According to PBE+rVV10L, neutral interstitial S (S_i) in 1T-hafnium disulphide (P-3m1, no. 164) (27-atom simulation cell, S-rich chemical potentials) (remark: doubtful: it includes the strain energy of another functional's geometry) has an E_form of 1.79 eV.
At the PBE0@PBE level, a CaMg2Bi2(0001) slab (P-3m1, no. 164) (thickness t = 7.6 Å) shows a computed VBM–CBM gap of 1.91 eV.
At the LDA level, an isolated sheet of Na2ReI6 (R-3, no. 148) (1 ML) shows an EA of 5.50 eV.
According to rigid-ion Morse (force field), CoNiTiSnO6 (R3, no. 146) has a Hill-averaged shear modulus GH of 71.59 GPa, a Young's modulus E in the Hill approximation of 186.3 GPa, a C11 of 306.8 GPa, a C12 of 122.1 GPa, a C13 of 80.55 GPa and a C33 of 244.1 GPa.
At the PBE0 level, In2SeS (P-3m1) shows a computed widest gap in the density of states around EF of 2.084 eV and a computed energy of the lowest unoccupied state relative to the highest occupied state of 2.084 eV.
According to r²SCAN+rVV10, Ni substituting for Zn (site 2 of 2) in CdZn2O3 (P21) (1 in 8) has a M_tot per cell of 2.042 μ_B and a largest single-site spin moment (m_max) of 1.606 μ_B.
According to PBE+D3(BJ), I on the Se site (I_Se) in Li2Mg3As2Se (P4/mmm, no. 123) (1 of 4 replaced) has a mean density of states in a window of roughly ±0.4 eV centred on EF of 0.164 states/eV per atom.
At the MACE-MPA-0 (machine-learned potential) level, ZrTi2NbN4 (R3m, no. 160) shows a Hill-averaged shear modulus GH of 127.1 GPa, a Young's modulus E in the Hill approximation of 329.3 GPa, a C11 of 432.1 GPa, a C12 of 173.1 GPa, a C13 of 205.8 GPa and a C33 of 380.7 GPa.
At the PBEsol level, the (10-10) surface of Al2Cu (P-3m1) (7.4 Å film) (remark: doubtful) shows a mean density of states in a window of roughly ±0.2 eV centred on EF of 0.313 states/eV per atom.
According to PBE, an InGaNAs(11-20) slab (P3m1, no. 156) (thickness t = 5.6 Å) has an ionization energy of 4.80 eV.
At the SevenNet-0 (machine-learned potential) level, monoclinic AlGaO3 (C2/m) shows a highest Γ-point phonon frequency of the simulation cell of 759.4 1/cm and an alloy formation enthalpy from the C2/m parent compounds Ga2O3 and Al2O3 of 7.292 meV atom⁻¹.
At the PBEsol level, Ga on the Sn site (Ga_Sn) in SnPb2Se2Te (C2/m, no. 12) (1 of 5 replaced) shows a lattice parameter along the a axis of 7.503 angstrom, a b lattice parameter of 13.05 angstrom, a cell parameter along the c axis of 4.335 angstrom, a mean dopant–neighbour distance over the 6 closest atoms of 2.974 angstrom and a relative change in mean atomic volume of -0.651 %.
According to PBE, CaPbTi2O5S (Amm2, no. 38) has a highest Γ-point phonon frequency of the simulation cell of 798.9 1/cm.
In experiments on WSSe (P3m1), the optical gap is 1.84 eV (film, 1 layer, photoluminescence band centre). At the HSE06@PBE level, a sheet of 2H-WSSe (P63mc) (1 layer) shows a computed VBM–CBM gap of 2.28 eV.
According to PBEsol, the (100) surface of Cd2ZnS2Se (Imm2) (8.1 Å film) has an EA of 4.18 eV.
At the PBEsol level, the (001) surface of rock-salt ScSe (Fm-3m) (16.2 Å film) shows an avg. NN distance rNN of 2.676 angstrom, an extent of the slab's atomic coordinates along the surface normal of 14.19 angstrom and a smallest interatomic separation of 2.613 angstrom.